Simulation summary

Formula  Space group  System  Theory  Result  lab value
CuAu-ordered AlGaN2  P-4m2  +1% biaxial strain in the (001) plane  r2SCAN+D3(BJ)  computed minimum direct energy gap 3.395 eV  -
Hf2ZrNbN4  Cmmm  uniaxial strain ε = -3% along [001]  GGA-PBE  average DOS within approximately ±0.2 eV of the Fermi level 0.352 states/eV per atom  -
LuFe2B2  I4/mmm  -  GGA-PBE  a 3.459 Å; cell parameter along the c axis 9.253 Å; density 9.245 g cm⁻³; mean distance to the closest neighbouring atom 2.209 Å  a = 3.499, c = 9.288 Å (ThCr2Si2 type, 298 K)
VTaSe4  Cmmm  -  GGA-PBE  net magnetization 0.29 μ_B/atom  -
BaSrHf2O6  P4/mmm  +0.8% equibiaxial strain in (001)  GGA-PBE  electron effective mass m* 0.49 m0  -
Rb6InAlO6  Cm  -  GGA-PBE  electron effective mass m* 0.41 m0  -
Fe2Co3Ni2  I4mm  -  GGA-PBE  a 2.481 Å; cell parameter along the c axis 25.36 Å; density 8.638 g cm⁻³; mean distance to the closest neighbouring atom 2.472 Å; minimum distance from Co to its nearest neighbors 2.455 Å; first-shell Co bond distance (max.) 2.570 Å  -
ordered Mg0.25Zn0.75S  Pm  -  GLLB-SC  computed minimum direct energy gap 4.084 eV  Mg0.25Zn0.75S (alloy, P63mc): band gap 3.95 eV (film, 300 K, optical transmission)